Task: estimate the r²SCAN result for neutral V_O (next to 1 Al and 1 Ta) in STAS (Sr3Al3Si2TaO14) (relative to the pure elements, supercell of 46 atoms).
Answer: ΔEf 6.63 eV

In experiments on MgF2 (P42/mnm), the volume is 10.73 Å³/atom (diffraction).
Task: estimate the PW91 result for fluorite-type MgF2.
Answer: volume 10.3 Å3/atom

Task: estimate the MACE-MPA-0 (machine-learned potential) result for BaBiO2Cl [Cmcm].
Answer: volume 23.5 Å3/atom

In the lab, PbSe (Fm-3m) shows a band gap of 0.27 eV (approximate).
Q: What does r2SCAN+rVV10 give for rock-salt PbSe [Fm-3m]?
A: The theoretical band gap is 0.50 eV.

Task: estimate the PBEsol result for neutral V_Si (site 1 of 2) in GeSi3O8 [P2/m] (relative to the pure elements, supercell of 48 atoms).
Answer: ΔEf 14.38 eV

Task: estimate the MACE-MPA-0 (machine-learned potential) result for Si12C10SnGe [Amm2].
Answer: formation energy -0.01 eV per atom

Q: What does PBE give for Nb2WCrN2 [P4mm]?
A: The wavenumber of the lowest-lying optical phonon at the Brillouin zone centre (negative if imaginary) is 123.8 cm-1.

Q: What does r2SCAN+rVV10 give for Y2AlSi2 [Immm]?
A: The DOS within ~0.4 eV of EF is 0.401 states/eV per atom.

Task: estimate the PBEsol result for LaCuAl3 [I4mm].
Answer: volume 19.2 Å3/atom

Q: What does PBEsol give for the (010) surface of Ru4CoNiAl6 [Cmmm] (18.5 Å film)?
A: The average nearest-neighbor distance is 2.513 Å, the extent of the slab's atomic coordinates along the surface normal is 16.43 Å and the minimum nearest-neighbour distance is 2.480 Å.

Q: What does r²SCAN give for a (11-20)-oriented surface of SrZn2Sb2 [P-3m1] (4.5-Å-thick slab)?
A: The IP is 4.39 eV.

Q: What does PBE give for 6R-CaSi2 [R-3m]?
A: The DOS within ~0.4 eV of EF is 0.182 states/eV per atom.

Q: What does PBEsol give for the (11-20) surface of InGaSbBi [R3m] (4.5 Å film)?
A: The surface energy per unit area is 0.33 J/m².

Task: estimate the PBEsol result for the (0001) surface of Li3Ga2 [R-3m] (4.6 Å film).
Answer: extent of the slab's atomic coordinates along the surface normal 3.992 Å

Q: What does LDA give for Mg6SnAs [Amm2]?
A: The DOS within ~0.4 eV of EF is 0.358 states/eV per atom.

When Cu (fcc, Fm-3m) is measured, the vacancy formation energy is 1.27 eV (quenching).
Q: What does r²SCAN give for neutral V_Cu in hcp Cu ((0001) biaxial strain ε = +2%, 36-atom cell, relative to the pure elements) (remark: doubtful: it includes the strain energy of another functional's geometry)?
A: The ΔEf is 1.07 eV.

Task: estimate the PBE result for In4S5Se [C2].
Answer: minimum nearest-neighbour distance 2.577 Å

Task: estimate the PBEsol result for the (110) surface of MoRu2Al [Fm-3m] (4.3 Å film).
Answer: theoretical band gap 0.00 eV

Q: What does PBE give for a (11-20)-oriented surface of WMoC [R3m] (6.0-Å-thick slab)?
A: The DOS within ~0.2 eV of EF is 0.837 states/eV per atom.

Task: estimate the r²SCAN result for a (11-20)-oriented surface of Si2CGe [R3m] (5.1-Å-thick slab).
Answer: DOS within ~0.2 eV of EF 0.301 states/eV per atom

Q: What does PBEsol give for a (001)-oriented surface of PtNi2 [P2/m] (18.8-Å-thick slab)?
A: The work function φ is 5.39 eV.

Q: What does MACE-MPA-0 (machine-learned potential) give for a neutral Zn vacancy in ZnAg3 [P63/mmc] (24-atom cell, Zn-rich)?
A: The ΔEf is 0.88 eV.

Q: What does PBEsol give for neutral O_i in HfTiC2 [R-3m] (supercell of 28 atoms)?
A: The DOS within ~0.4 eV of EF is 0.178 states/eV per atom.

Q: What does PBEsol give for a (110)-oriented surface of B2 AuZn (9.0-Å-thick slab) (remark: doubtful: it includes the strain energy of another functional's geometry)?
A: The surface energy per unit area is 1.01 J/m².